[HSE06 hybrid DFT] rhombohedral BiFeO3 in R3c, +0.75% biaxial strain in the (0001) plane: net spin moment = 0.00 Bohr magnetons per atom [expt.: BiFeO3 (perovskite): saturation moment per atom 0.01 μB (in a saturating field, 5 K, weak ferromagnetism of canted antiferromagnet, epitaxial film, SQUID magnetometry)]
[PBE+U] CsFeGeO4 in P63: net spin moment = 0.00 Bohr magnetons per atom
[DFT (PBEsol)] Co5Cu2Ni in P4/mmm: net spin moment = 1.07 Bohr magnetons per atom
[PBE+U] GdYFe2O6 in Pmc21: net spin moment = 0.00 Bohr magnetons per atom
[PBE+U] F7KNi3 in Imma: net spin moment = 0.00 Bohr magnetons per atom
[DFT (PBEsol)] VSSe in P63mc: net spin moment = 0.26 Bohr magnetons per atom
[DFT (PBEsol)] Co4Fe3Mn in Cm, +2.4% biaxial strain in the (001) plane, other dimensions held: net spin moment = 2.18 Bohr magnetons per atom
[HSE06 hybrid DFT] Li2MnN2 in P-3m1, +1.5% uniaxial strain along [1-100], other dimensions held: net spin moment = 0.60 Bohr magnetons per atom
[rSCAN] CrSb2W in P-6m2, on the lattice of WMoSb2: net spin moment = 0.92 Bohr magnetons per atom
[r2SCAN meta-GGA] BaSr2Cr2O6 in I4/mmm: net spin moment = 0.55 Bohr magnetons per atom
[HSE06 hybrid DFT] cubic perovskite CoO3Sr in Pm-3m, -2.4% biaxial strain in the (001) plane, other dimensions held: net spin moment = 0.41 Bohr magnetons per atom [expt.: unstrained CoO3Sr (cubic perovskite, Pm-3m): saturation moment per atom 0.5 μB]
[r2SCAN+rVV10] MoReS3Se in P3m1: net spin moment = 0.14 Bohr magnetons per atom